Simulation summary

K2B4O7 (space group P-1)
functional: HSE06
volume: 12.1 Å³ per atom
observed: volume 11.92 Å³/atom (diffraction)